Simulation summary

| compound | space group | system | method | remark | top optical phonon [cm⁻¹] | experimental value |
|---|---|---|---|---|---|---|
| InSbS₄ | P2/m, no. 10 | -1.5% uniaxial strain along [010] | MACE-MPA-0+D3(BJ) (machine-learned potential) | doubtful: it relaxed to a cell whose proportions differ from the given one's by over 8%; without LO-TO splitting | 309 | - |
| Sc3Ru3Ge2Si | P-62m | - | PBEsol | without LO-TO splitting | 409 | - |
| WCdInF₆ | P312, no. 149 | - | PET-OMat-S (machine-learned potential) | doubtful: it relaxed to a cell whose proportions differ from the given one's by over 8%; without LO-TO splitting | 648 | - |
| Ga₂Al₃Sb₅ | C2, no. 5 | - | r2SCAN | without LO-TO splitting | 315 | - |
| Co₃Si | P6₃/mmc, no. 194 | +2.4% uniaxial strain along [0001], other dimensions held | HSE06 | without LO-TO splitting | 358 | - |
| RbF2 | I4/mmm | +2% uniaxial strain along [100] | AM05 | without LO-TO splitting | 420 | - |
| Rb₆Au₂IBr₃ | C2, no. 5 | on the lattice of Cs6Au2IBr3 | PBEsol | without LO-TO splitting | 76 | - |
| BaFe₂C₂ | I4/mmm, no. 139 | -1.5% biaxial strain in the (001) plane | MACE-MPA-0 (machine-learned potential) | without LO-TO splitting | 561 | - |
| HfTaNi₄Si₄ | Cmmm, no. 65 | at 10 GPa | r2SCAN | without LO-TO splitting | 587 | - |
| C54 titanium disilicide | - | -2.4% uniaxial strain along [100] | r2SCAN | without LO-TO splitting | 445 | - |
| strontium disulfide | Immm, no. 71 | on the lattice of BaS2 | HSE06 | without LO-TO splitting | 485 | SrS2 (C2/c): highest zone-centre phonon = 474 cm⁻¹ (nanostructure, Raman) |
| AlBN₂ | P4̄m2, no. 115 | - | r2SCAN | without LO-TO splitting | 953 | - |
| SrCaBr₂ | R3̄m, no. 166 | - | LDA | without LO-TO splitting | 188 | - |
| Pd₁₀ZnIn | C2/m, no. 12 | - | r2SCAN | without LO-TO splitting | 218 | - |
| orthorhombic NiGe | Pnma | -3% biaxial strain in the (001) plane, other dimensions held | r2SCAN | without LO-TO splitting | 313 | - |
| ferroelectric LN | R3c, no. 161 | - | WC | without LO-TO splitting | 874 | LiNbO3 (R-3): highest zone-centre phonon = 738 cm⁻¹ (powder, Raman scattering) |
| SnCd₄Se₂Te₃ | R3m, no. 160 | - | PBEsol | without LO-TO splitting | 155 | - |
| Ba2Ag | I4/mcm | on the lattice of Ca2Ag | vdW-DF3-opt1 | without LO-TO splitting | 141 | - |
| TlMgCuS2 | P2/c | at 1.5 GPa | PET-OMAD-S (machine-learned potential) | without LO-TO splitting | 408 | - |
| Ba₂CaH₆ | P3̄m1, no. 164 | - | r2SCAN | without LO-TO splitting | 1193 | - |
| Sr₃VPO₈ | R3m, no. 160 | - | HISS | without LO-TO splitting | 1089 | - |
| NaAgGa₂Te₄ | I4̄, no. 82 | - | PET-OMat-S (machine-learned potential) | without LO-TO splitting | 195 | - |
| BaCa₂Zn₂ | Cmmm, no. 65 | - | MACE-MPA-0 (machine-learned potential) | doubtful: it relaxed to a cell whose proportions differ from the given one's by over 8%; without LO-TO splitting | 152 | - |
| RbNaMgO₂ | C2/c, no. 15 | +1.5% biaxial strain in the (001) plane | PBEsol | without LO-TO splitting | 540 | - |